Calculated properties

LDA run on trigonal In3GaSe2S2 (space group P3m1, #156) finished: volume = 25.6 Å³ per atom
r²SCAN run on orthorhombic Hf4TaVNb2N8 (space group Fmm2, #42) finished: volume = 10.9 Å³ per atom
PBE run on rhombohedral InGaAsSb (space group R3m, #160) finished: volume = 30.0 Å³ per atom
MACE-MPA-0+D3(BJ) (machine-learned potential) run on t-HfO2 finished: volume = 11.0 Å³ per atom [measured: HfO2 (P21/c): volume 11.53 Å³/atom (diffraction)]
MACE-MPA-0 (machine-learned potential) run on monoclinic HfZrO4 (space group P21, #4) finished: volume = 12.0 Å³ per atom
PET-OMat-S (machine-learned potential) run on monoclinic Fe2Co4Ni (space group C2/m, #12) finished: volume = 11.1 Å³ per atom
PBEsol run on Sb4SeS2Te3 (space group Cm) finished: volume = 28.0 Å³ per atom
LDA run on cubic Sc3AlN4 (space group Pm-3m, #221) finished: volume = 10.3 Å³ per atom
PBEsol run on rhombohedral CuCdHf2O6 (space group R3, #146) finished: volume = 12.0 Å³ per atom
PBEsol run on orthorhombic PdPtSiGe (space group Pmc21, #26) finished: volume = 15.4 Å³ per atom
PBE run on β-AlGaO3 finished: volume = 10.2 Å³ per atom
PET-MAD-S 1.6+D3(BJ) (machine-learned potential) run on CsNaF2 (space group R-3m) finished: volume = 18.6 Å³ per atom
LAK run on Cr3Si-type Nb3Sb finished: volume = 19.4 Å³ per atom [measured: volume 18.24 Å³/atom (diffraction)]
LDA run on rhombohedral YScInAlO6 (space group R3, #146) finished: volume = 11.4 Å³ per atom
rev-vdW-DF2 run on CdTeMoO6 (space group P-421m) finished: volume = 14.1 Å³ per atom [measured: volume 14.05 Å³/atom (diffraction)]
CHGNet 0.3.0 (machine-learned potential) run on Cu (space group Fm-3m) finished: volume = 11.8 Å³ per atom [measured: volume 11.81 Å³/atom (diffraction)]
PBE run on monoclinic CsH2PO4 (space group P21/m, #11) finished: volume = 15.4 Å³ per atom [measured: volume 14.67 Å³/atom (diffraction)]
PBEsol run on BaAu5 (space group P6/mmm) finished: volume = 22.7 Å³ per atom [measured: volume 21.23 Å³/atom (diffraction)]
r²SCAN run on H2Zn4AsPO10 (space group P1) finished: volume = 11.2 Å³ per atom
SevenNet-0 (machine-learned potential) run on orthorhombic CuTaS3 (space group Pnma, #62) finished: volume = 20.2 Å³ per atom [measured: volume 19.80 Å³/atom (diffraction)]
PBE+D3 run on Sn4P3 (space group R-3m) finished: volume = 23.7 Å³ per atom
PBE run on orthorhombic HfTiSi2O8 (space group Immm, #71) finished: volume = 9.9 Å³ per atom
MACE-MPA-0 (machine-learned potential) run on SrAu2O4 (space group I41/a) finished: volume = 14.7 Å³ per atom [measured: volume 13.88 Å³/atom (diffraction)]
PBEsol run on orthorhombic Y2S3 (space group Pbcn, #60) finished: volume = 23.6 Å³ per atom [measured: Y2S3 (P21/m): volume 23.57 Å³/atom (293 K, diffraction)]